Simulation summary

r²SCAN predicts that TiZr9Sc2B24 (P6/mmm, No. 191) has a shear modulus G of 239 GPa and an elastic modulus of 536 GPa.
r²SCAN predicts that Ge2B2O7 (C2, No. 5) has a shear modulus G of 33 GPa and an elastic modulus of 79 GPa.
r²SCAN gives ReTiO4 (C2/m, No. 12) a shear modulus G of 112 GPa and an elastic modulus of 291 GPa.
PBEsol predicts that VMgN2 (R-3m, No. 166) has a shear modulus G of 168 GPa and an elastic modulus of 403 GPa.
r²SCAN predicts that Mn3Ni2O8 (Pmn21, No. 31) has a shear modulus G of 76 GPa and an elastic modulus of 200 GPa.
r²SCAN predicts that V5Mn4C2 (I4/mmm) has a shear modulus G of 110 GPa and an elastic modulus of 260 GPa.
r²SCAN predicts that Ti24CrAl7 (P-6m2) has a shear modulus G of 59 GPa and an elastic modulus of 151 GPa.
r2SCAN+U gives Fe5O8 (P21/c, No. 14) a shear modulus G of 83 GPa and an elastic modulus of 217 GPa.
r²SCAN predicts that CsMnSe2 (I-4m2) has a shear modulus G of 14 GPa and an elastic modulus of 35 GPa.
r2SCAN+U predicts that Sc2MnCoO6 (P31m, No. 157) has a shear modulus G of 80 GPa and an elastic modulus of 210 GPa.
r2SCAN+rVV10 gives Th2GeTe (R-3m, No. 166) a shear modulus G of 39 GPa and an elastic modulus of 101 GPa.
PBEsol gives CrNb4Mg3C8 (R-3m, No. 166) a shear modulus G of 143 GPa and an elastic modulus of 353 GPa.
r2SCAN+U gives Zn2NiO3 (P-3m1) a shear modulus G of 82 GPa and an elastic modulus of 215 GPa.
r2SCAN+rVV10 gives CdSnGeSb2 (Imma) a shear modulus G of 18 GPa and an elastic modulus of 48 GPa.
r²SCAN predicts that YFe2GeSi (I4mm) has a shear modulus G of 67 GPa and an elastic modulus of 169 GPa.
PBEsol gives AlGaCo4U4 (P4/m, No. 83) a shear modulus G of 52 GPa and an elastic modulus of 142 GPa.
r2SCAN+rVV10 predicts that C19N (P-1) has a shear modulus G of 122 GPa and an elastic modulus of 294 GPa.
r2SCAN+rVV10 gives In2SnTe (R3m) a shear modulus G of 14 GPa and an elastic modulus of 38 GPa.
r2SCAN+rVV10 predicts that Mo6TiSe8 (P-1, No. 2) has a shear modulus G of 39 GPa and an elastic modulus of 99 GPa.
r²SCAN predicts that Be2SiO4 (Pc, No. 7) has a shear modulus G of 98 GPa and an elastic modulus of 239 GPa. In experiments on Be2SiO4 (R-3), the shear modulus is 98.9 GPa (isotropic average of measured elastic constants).
r2SCAN+U predicts that TiV2O4 (P-3m1) has a shear modulus G of 51 GPa and an elastic modulus of 134 GPa.
r²SCAN gives SnMgNd2O6 (P21/c, No. 14) a shear modulus G of 79 GPa and an elastic modulus of 204 GPa.
r²SCAN gives MnCoGa2 (P4/mmm) a shear modulus G of 69 GPa and an elastic modulus of 173 GPa.
r2SCAN+rVV10 predicts that Mn2YLaAs2Te2 (Pmm2, No. 25) has a shear modulus G of 31 GPa and an elastic modulus of 79 GPa.